At the DD-RSH-CAM level, CsAgAu2Se2 (space group C2/m) shows a computed lowest direct band-gap energy E_dir of 3.520 eV.

Experiment gives unstrained PbS (rocksalt, Fm-3m) a smallest direct gap of 0.41 eV (300 K). At the r²SCAN level, galena (PbS) (space group Fm-3m) ((110) in-plane biaxial strain of -0.5%) shows a computed lowest direct band-gap energy E_dir of 0.671 eV.

According to revM11, Ga3Al3P2Sb4 (space group Cm) has a computed lowest direct band-gap energy E_dir of 4.888 eV.

According to DD-PBE0, KNbO3 (space group Pm-3m) has a computed lowest direct band-gap energy E_dir of 3.431 eV and a median optical transition energy of 6.457 eV.

At the HSE level, ScInSe2 (space group R-3m) (in the DyInSe2 lattice) shows a computed lowest direct band-gap energy E_dir of 1.453 eV.

At the HISS level, C12H4F4Br2O2 (space group P-1) shows a computed lowest direct band-gap energy E_dir of 2.867 eV.

According to HSE, AgSnTlS3 (space group Cmcm) ((001) in-plane biaxial strain of -1.6%) has a computed lowest direct band-gap energy E_dir of 1.094 eV and a median optical transition energy of 4.130 eV.

According to HSE, Sr3CaHg4O8 (space group Pm) has a computed lowest direct band-gap energy E_dir of 1.572 eV.

According to HSEsol, As4Se2S3 (space group C2/c) has a computed lowest direct band-gap energy E_dir of 1.500 eV and a median optical transition energy of 4.627 eV.

According to HSE, Mg3Hg4Se2Te5 (space group R3m) (in the Cd3Hg4Se2Te5 lattice) has a computed lowest direct band-gap energy E_dir of 0.482 eV.

According to mBJ, Mg2Zn5O7 (space group Imm2) (Imm2 ordering, 43% unlike pairs) has a computed lowest direct band-gap energy E_dir of 2.985 eV.

At the GW (G₀W₀@HSE06) level, NaP3O8 (space group C2/m) (uniaxially strained by -2% along [001]) shows a computed lowest direct band-gap energy E_dir of 8.953 eV.

According to HSE, Ga6N3P2As (space group Pmm2) (remark: doubtful) has a computed lowest direct band-gap energy E_dir of 0.466 eV.

When unstrained ZrTiO4 (alloy, Pbcn) is measured, the band gap is 3.65 eV (diffuse reflectance at room temperature). At the evGW0@r2SCAN level, ZrTiO4 (space group P-421m) (+2% uniaxial strain along [001], other dimensions held) shows a computed lowest direct band-gap energy E_dir of 4.346 eV.

At the DD-r2SCANH level, vacancy-ordered double perovskite Rb2SeBr6 (ε = +2.4% along [111], all other strain components zero) shows a computed lowest direct band-gap energy E_dir of 3.696 eV.

According to evGW0@r2SCAN, LaBiAl2O6 (space group P-3m1) (in the LaYAl2O6 lattice) has a computed lowest direct band-gap energy E_dir of 4.263 eV and a median optical transition energy of 10.17 eV.

Experimentally, unstrained Sb2S3 (Pnma) has a smallest direct gap of 1.72 eV (single crystal, direct, optical absorption). According to LDA, stibnite Sb2S3 (uniaxially strained by +1.5% along [001]) has a computed lowest direct band-gap energy E_dir of 1.283 eV.

At the evGW0@r2SCAN level, La2ScInO6 (space group P21/c) (pressure: 9 GPa) shows a computed lowest direct band-gap energy E_dir of 6.604 eV.

According to rev-vdW-DF2, Bi2Sb2SeTe5 (space group Cm) (+1.5% shear strain between [100] and [010]) has a computed lowest direct band-gap energy E_dir of 0.152 eV.

According to B3LYP, LaTaO4 (space group Cmc21) has a computed lowest direct band-gap energy E_dir of 5.289 eV.

According to HSE12, K2S3 (space group Cmc21) (uniaxially strained by +1.6% along [100]) has a computed lowest direct band-gap energy E_dir of 2.819 eV.

According to LDA (VWN), SiSe2 (space group P-3m1) has a computed lowest direct band-gap energy E_dir of 1.072 eV.

According to HSE, Ge3O4 (space group Pbam) (shear strain of +2.25% between the [100] and [010] directions) has a computed lowest direct band-gap energy E_dir of 2.320 eV.

According to DD-r2SCANH, CdAl2O4 (space group P21/m) ((001) in-plane biaxial strain of +2%) has a computed lowest direct band-gap energy E_dir of 5.531 eV.